PbFCl-type barium fluorochloride by r2SCAN+rVV10 -> volume 22.9 Å³/atom; vs experiment: volume 23.25 Å³/atom (diffraction)